Simulation summary

- TiNiSi2 (P4/mmm, tetragonal), [001] axis strained uniaxially by +1.6%: DFT (PBEsol) V/N 12.6 Å³ per atom
- SnPbSi2Ge4 (Pm, monoclinic): DFT (PBE) V/N 26.3 Å³ per atom
- KLaZr2O6 (I-42m, tetragonal): MACE-MPA-0 (machine-learned potential) V/N 14.3 Å³ per atom
- TiNb3Al2C2 (P3m1, trigonal): DFT (PBEsol) V/N 14.1 Å³ per atom
- low cristobalite (silica), [110] axis strained uniaxially by +1%: DFT (PBE) (remark: doubtful: the reference from which the result counts may be unsound) V/N 14.3 Å³ per atom [experiment: unstrained SiO2 (P41212): volume 14.40 Å³/atom (338 K, diffraction)]
- NaAgCl2 (P3m1, trigonal): MACE-MPA-0 (machine-learned potential) V/N 29.2 Å³ per atom
- La2Y2N3F3 (Pm, monoclinic), [001] axis strained uniaxially by -0.8%: DFT (PBE) V/N 17.3 Å³ per atom
- InCu3O2 (R-3m, rhombohedral), under biaxial strain of +1.2% in the (0001) plane: CHGNet 0.3.0 (machine-learned potential) V/N 15.0 Å³ per atom
- ordered WS0.5Se1.5 (P3m1, trigonal): DFT (LDA) V/N 18.8 Å³ per atom
- W2CoPt (Pmm2), at 4 GPa: optB86b-vdW V/N 14.1 Å³ per atom
- niobium phosphide (P-6m2, hexagonal): vdW-DF-C09 V/N 15.8 Å³ per atom
- Ti4Al2CN (P-3m1), at 5 GPa: PET-OMat-S (machine-learned potential) V/N 13.2 Å³ per atom
- B2 ScRu: DFT (PBE) V/N 16.5 Å³ per atom [experiment: volume 16.43 Å³/atom (diffraction)]
- Zn3S2Te (I-4m2, tetragonal), under biaxial strain of -1.5% in the (001) plane: DFT (PBE) V/N 22.7 Å³ per atom
- ordered W0.5Mo0.5S2 (Pm, monoclinic): GFN1-xTB (tight binding) V/N 17.2 Å³ per atom
- Co2PtNiSi4 (Pm, monoclinic), under biaxial strain of -3% in the (001) plane: MACE-MPA-0 (machine-learned potential) V/N 12.4 Å³ per atom
- ordered Sn0.5Ge0.5 (R-3m, rhombohedral): GFN1-xTB (tight binding) V/N 28.6 Å³ per atom
- Mn3FeNi12 (P4/mmm), +1.5% biaxial strain in the (001) plane: DFT (LDA) V/N 10.4 Å³ per atom
- Co4InGa (P-6m2): PET-OMat-S (machine-learned potential) V/N 13.0 Å³ per atom
- InGa6P2Sb5 (R3m): PBE+D3 V/N 27.9 Å³ per atom
- ZrPtSi (P42/mmc, tetragonal): SevenNet-0 (machine-learned potential) V/N 19.6 Å³ per atom [experiment: ZrPtSi (Pnma): volume 16.17 Å³/atom (295 K, diffraction)]
- scandium tantalate (Pnc2, orthorhombic): PET-OMat-S (machine-learned potential) V/N 12.0 Å³ per atom
- Li6CaCl8 (Fm-3m): DFT (PBEsol) V/N 18.5 Å³ per atom
- zinc-blende AlP (F-43m): SCAN V/N 20.5 Å³ per atom
- aluminum chloride (C2/m, monoclinic): r2SCAN+D3(BJ)-ATM V/N 22.4 Å³ per atom [experiment: volume 22.09 Å³/atom (diffraction)]
- RbGaO2 (Fd-3m, cubic), external pressure of 5 GPa: WC V/N 18.4 Å³ per atom
- ordered AlP0.25As0.75 (Pmm2, orthorhombic): PET-OMat-S (machine-learned potential) V/N 22.8 Å³ per atom
- NaCdSb (Pnma): DFT (r2SCAN) V/N 26.8 Å³ per atom
- TaNb2C3 (Immm, orthorhombic), under biaxial strain of +1% in the (001) plane: SevenNet-0 (machine-learned potential) V/N 11.5 Å³ per atom
- tetragonal lanthanum oxychloride (P4/nmm, tetragonal): PW91 V/N 19.9 Å³ per atom [experiment: volume 19.47 Å³/atom (293 K, diffraction)]
- AgH4BiO4 (P2/m, monoclinic): MACE-MPA-0+D3(BJ) (machine-learned potential) V/N 11.1 Å³ per atom
- trigonal Te (P3221), +1.6% uniaxial strain along [1-100]: PBEsol+D3 V/N 31.1 Å³ per atom [experiment: unstrained Te (P3121): volume 33.94 Å³/atom (diffraction)]